Computed values

We ran GGA-PBEsol on NbMoN2 [P3m1] (at 12 GPa) and found that its V/N is 11.7 Å3/atom. When ordered HfS0.5Se1.5 [P3m1] is calculated with rev-vdW-DF2, the electron effective mass is 0.46 m₀. We ran r²SCAN on AlMo4C3 [P6_3/mmc] and found that its density is 7.656 g/cm³, its mean nearest-neighbour (NN) spacing is 2.211 angstrom, its a is 3.099 angstrom, its lattice parameter c is 23.31 angstrom and its avg. 1NN shell distance (Mo site) is 2.154 angstrom. We ran LAK on RhPt [R-3m] and found that its DOS within ~0.2 eV of EF is 1.736 states/eV per atom and its mean magnitude of the group velocity on the Fermi surface is 4.088 10⁵ m/s. We ran GGA-PBE on FeTi3Si4 [R3] and found that its DOS within ~0.2 eV of EF is 0.665 states/eV per atom, its spin polarization P close to the Fermi level is 3.05 % and its largest local spin magnetic moment μ_spin is 0.966 μ_B. When Pt2AgIn [P4/mmm] is calculated with MACE-MPA-0 (machine-learned potential), the lowest zone-centre optic mode frequency (negative when imaginary) is 79.59 1/cm. When MgCu4S5 [I-4] is calculated with PET-MAD-S 1.6 (machine-learned potential), the stiffness matrix element C44 is 23.72 GPa, the Poisson's ratio (Voigt–Reuss–Hill average) is 0.405, the polycrystalline longitudinal sound velocity is 5.138 km s⁻¹, the S-wave velocity of the polycrystalline material is 2.051 km s⁻¹ and the θD from elastic constants is 263.1 K. We ran GGA-PBE on Pd4S5F3 [Imm2] (9 GPa) and found that its computed bandgap energy is 0.00 eV. When KSrH3 [Pm-3m] is calculated with PET-OMat-S (machine-learned potential), the V/N is 19.7 Å3/atom. When HgCd2BeS4 [Pm] is calculated with HSE06@PBE, the computed smallest direct gap is 1.884 eV. When SnNaN [P6_3mc] (uniaxial strain ∥ [0001]: -1%) is calculated with GGA-PBEsol, the a is 3.324 angstrom, the lattice parameter c is 10.78 angstrom, the density is 5.016 g/cm³, the mean nearest-neighbour (NN) spacing is 2.293 angstrom, the minimum distance from N to its nearest neighbors is 2.199 angstrom and the longest N–neighbour distance in the first coordination sphere is 2.199 angstrom. Experimentally, unstrained SnNaN (P63mc) has a = 3.331, c = 10.892 Å (220 K, diffraction). We ran GGA-PBEsol on tantalum mononitride [P6_3/mmc] (biaxial ε∥ = -0.5%, (11-20) plane) and found that its DOS within ~0.2 eV of EF is 0.169 states/eV per atom and its mean magnitude of the group velocity on the Fermi surface is 4.179 10⁵ m/s. We ran RPBE on WMoPt3Al7 [P312] and found that its DOS within ~0.4 eV of EF is 0.443 states/eV per atom. We ran DFT-LDA on manganese(II) selenide [R-3m] and found that its net magnetization is 0.00 Bohr magnetons per atom. When Na2PtO2 [Immm] (-1.2% biaxial strain in the (001) plane) is calculated with GGA-PBE, the orientationally averaged effective hole mass (harmonic average) is 2.315 m₀, the E_strain is 2.300 meV/atom and the half-trace of the in-plane stress tensor (compression negative) is -2.005 GPa. We ran EAM (force field) on Cu3Ni2 [C2/m] (biaxial ε∥ = +1%, (001) plane) and found that its V/N is 11.7 Å3/atom. When Ag3ZrB2 [P6/mmm] is calculated with GGA-PBEsol, the heat of formation is 0.48 eV/atom. We ran GGA-PBE on PdPtSe2S2 [P2_1/c] (remark: doubtful: it relaxed to a cell whose proportions differ from the given one's by over 8%) and found that its orientationally averaged effective hole mass (harmonic average) is 1.180 m₀. We ran vdW-DF2 on Pb3Si3N8 [P-6] (remark: doubtful: it includes the strain energy of another functional's geometry) and found that its heat of formation is 0.19 eV/atom. We ran GGA-PBE on NiScSi [Pnma] and found that its a is 6.421 angstrom, its b is 4.010 angstrom and its lattice parameter c is 6.949 angstrom. In experiments on NiScSi (Pnma), a = 6.392 Å (powder, Guinier X-ray diffraction, on the paper's own axes). When pyrite-type palladium disulfide is calculated with GGA-PBEsol, the V/N is 16.7 Å3/atom. As measured, PdS2 (Pbca) has a volume of 18.99 Å³/atom (diffraction). We ran GFN1-xTB (tight binding) on Ti3SiSe8 [C2/m] and found that its DOS within ~0.4 eV of EF is 1.116 states/eV per atom, its Hill-averaged shear modulus GH is 48.30 GPa and its E_Hill is 118.3 GPa. We ran SCAN on orthorhombic nickel germanide (biaxial ε∥ = +2%, (010) plane) and found that its DOS within ~0.2 eV of EF is 0.332 states/eV per atom. We ran PET-OMAD-S (machine-learned potential) on ordered Hf0.4Zr0.6N [R-3m] (remark: without LO-TO splitting) and found that its highest phonon wavenumber at q = 0 (without LO–TO splitting) is 553 1/cm.